Computed values

Compound & Symmetry & System & Functional & Remark & Result & measured \\
\hline
Mg & C2/m & - & PET-OMat-S (machine-learned potential) & - & Hill-averaged shear modulus G_H 17.65 GPa; VRH Young's modulus 44.24 GPa; ΔE relative to P63/mmc -2.23 meV per atom; ν_H 0.254; longitudinal sound speed in the polycrystalline material 5.487 km/s; transverse elastic wave velocity in the polycrystal 3.152 km/s & Mg (A3, P63/mmc): shear modulus = 17.3 GPa (298 K); Mg (P63/mmc): Young's modulus = 45 GPa (soft), longitudinal speed of sound = 5.78 km/s (polycrystal, 293 K), transverse speed of sound = 3.05 km/s (polycrystal, 295 K); Mg (hcp, P63/mmc): Poisson's ratio = 0.29 (polycrystal) \\
SrTiO₃ & P4mm & - & rigid-ion Morse (force field) & doubtful & bulk modulus B 169 GPa & SrTiO3 (Pm-3m): bulk modulus = 174.1 GPa (adiabatic) \\
InGaPAs & P3m1 & -2.4% biaxial strain in the (0001) plane & PBEsol+D3 & - & cell volume per atom 23 Å^3/atom & - \\
CdZnSSe & Pmm2 & +1.6% biaxial strain in the (001) plane & GW (G0W0@PBE) & - & theoretical E_g 1.6 eV & Cd0.5Zn0.5S0.5Se0.5 (wurtzite, P63mc): band gap = 2.43 eV (film, 300 K, optical transmission) \\
CdSnPSb & R3m & - & PET-OMat-S (machine-learned potential) & - & cell volume per atom 31 Å^3/atom & - \\
rutile SnO₂ & - & +2.4% biaxial strain in the (110) plane & HSE06@PBE & - & theoretical E_g 1.8 eV & unstrained SnO2 (P42/mnm): band gap = 3.5 eV (approximate) \\
Zr₂CoCu & Pm & +1.5% uniaxial strain along [001], other dimensions held & DFT-PBEsol & - & ⟨d_NN⟩ 2.631 Å; shortest Co–neighbor distance in the first coordination shell 2.589 Å; distance from Co to its farthest first-shell neighbor 2.777 Å & - \\
ZnZrN2 & Ima2 & - & DFT-PBEsol & - & electron effective mass m* 0.89 m_0 & - \\
LiMnPO₄ & I-4 & - & DFT-PBEsol & - & ρ 2.999 g/cm3; ⟨d_NN⟩ 1.684 Å; a-axis lattice constant 4.829 Å; unit cell dimension c 7.448 Å; shortest distance between manganese and a neighbouring atom 2.038 Å & LiMnPO4 (lithiophilite, Pnma): density = 3.34 g/cm³ \\
RuCo₂NiSi₈ & P2/m & -2.4% biaxial strain in the (100) plane & GFN1-xTB (tight binding) & - & total energy per atom referenced to zero strain 4.622 meV per atom; mean in-plane normal stress in the tension-positive convention -0.791 GPa & - \\
rock-salt SiC & Fm-3m & - & DFT-PBEsol & - & cell volume per atom 8 Å^3/atom & SiC (R3m): volume = 10.34 Å³/atom (diffraction) \\
CuGaTe₂ & I4₁/amd & - & DFT-PBEsol & - & ρ 7.374 g/cm3; ⟨d_NN⟩ 2.714 Å; a-axis lattice constant 5.603 Å; unit cell dimension c 11.15 Å; shortest distance between copper and a neighbouring atom 2.685 Å & CuGaTe2 (chalcopyrite, I-42d): density = 5.95 g/cm³ (298 K) \\
Pb₂ZrSnO₆ & P4/mmm & - & DFT-PBE & - & formation energy from the elements -1.8 eV atom⁻¹ & - \\
α-BeO & - & -1% biaxial strain in the (0001) plane & DFT-PBEsol & - & cell volume per atom 7 Å^3/atom & unstrained BeO (P63mc): volume = 6.90 Å³/atom (diffraction) \\
BaRu₂ & P6/mmm & - & DFT-r2SCAN & - & N(E) within ~0.2 eV of E_F 0.831 states/eV per atom; mean carrier speed at the Fermi energy 3.928 10⁵ m/s & - \\
Nb₂AsP & Imm2 & +1.5% uniaxial strain along [010] & DFT-PBE & - & N(E) within ~0.2 eV of E_F 0.175 states/eV per atom & - \\